Simulation summary

Q: What does DFT-r2SCAN give for KHf2TiN4 (Pm, no. 6) (remark: the magnetic order is undecided)?
A: The max. atomic moment is 0.29 μB, the μ0M is 0.00 T, the magnitude of the spin polarization at the Fermi level is 0.00 % and the energy advantage of parallel spin alignment over the best alternative arrangement is -4 meV per magnetic atom.

Task: estimate the RPBE result for a (01-12)-oriented surface of Pd2Te3 (R-3c, no. 167) (slab: large).
Answer: hydrogen adsorption energy calculated with the RPBE functional 0.37 eV, RPBE adsorption energy of OOH 4.31 eV and E_ads(H) − E_ads(OOH) (RPBE) -3.94 eV

Q: What does DFT-HSE06 give for CdAl2S4 (P-3m1, no. 164)?
A: The calculated lowest direct bandgap is 2.47 eV and the calculated band gap with SOC is 2.45 eV.
Experiment gives CdAl2S4 (I-4) a band gap of 3.82 eV (single crystal, 295 K, transmittance and reflectance). Experiment gives CdAl2S4 (tetragonal, I-4) a band gap of 4.2 eV (approximate).

Q: What does DFT-r2SCAN give for a (001)-oriented surface of BaRu2P2 (I4/mmm, no. 139) (alternative termination)?
A: The γ_surf is 1.04 J m⁻².

Q: What does DFT-r2SCAN give for the (21-31) surface of Sr8Ti7SiO24 (R-3)?
A: The γ_surf is 1.45 J m⁻².

Q: What does DFT-HSE06 give for α-quartz GeO2 (P3121, no. 152)?
A: The calculated Eg is 5.47 eV.
As measured, it has a band gap of 6.6 eV (hexagonal, quartz type).

Task: estimate the r2SCAN+rVV10 result for a (113)-oriented surface of LiMg3IrPtGa2 (P-4m2, no. 115) (remark: perhaps lowered by a distortion).
Answer: γ_surf 1.22 J m⁻²

Q: What does DFT-r2SCAN give for Mo12C (P4/nmm, no. 129)?
A: The formation energy per atom is 0.00 eV atom⁻¹.

Task: estimate the DFT-r2SCAN result for the (11-20) surface of Mn2Au2OS3 (P3m1).
Answer: γ_surf 0.43 J m⁻²

Q: What does DFT-r2SCAN give for CaGa3Si (I4mm, no. 107)?
A: The crystallographic density Dx is 4.68 g/cc, the energy relative to the most stable decomposition products is 78 meV atom⁻¹, the cohesion energy is 3.37 eV atom⁻¹ and the electronic density of states at the Fermi level N(EF) is 0.21 per eV per atom.

Q: What does DFT-r2SCAN give for SrNbO3 (Cmcm)?
A: The compression modulus is 164 GPa.

Task: estimate the DFT-r2SCAN result for Tm2Rh3Ge5 (C2/c, no. 15) (remark: 4f levels left out).
Answer: calculated Eg 0.00 eV

Q: What does DFT-r2SCAN give for a (102)-oriented surface of Ni2AlSi (P21, no. 4) (slab: large)?
A: The r2SCAN-calculated hydrogen adsorption energy ΔE_H is -0.53 eV.

Task: estimate the r2SCAN+rVV10 result for RaCd2As2 (P-3m1, no. 164).
Answer: magnetic moment 0.00 μ_B/atom

Task: estimate the a learned potential (on structures that it relaxed and DFT didn't) result for Na2GeO3 (Cmc21, no. 36) (ion: H, by: interstitial, directions: 1).
Answer: MLIP migration barrier of interstitial H along the lowest-energy path 0.33 eV

Q: What does DFT-HSE06 give for La5YSc4Al5SiO23N (C2, no. 5)?
A: The magnetic moment is 0.00 μ_B/atom.